Simulation summary

CdTi in P4/nmm, tetragonal (biaxially strained by +3% in the (001) plane) was studied in r2SCAN, where its average volume per atom equals 19.2 Å^3/atom. When unstrained CdTi (P4/nmm) is measured, the volume is 18.88 Å³/atom (diffraction).

B6O in R-3m, rhombohedral (biaxially strained by -1% in the (0001) plane) was studied in HSE06@PBE, where its calculated energy band gap equals 2.88 eV.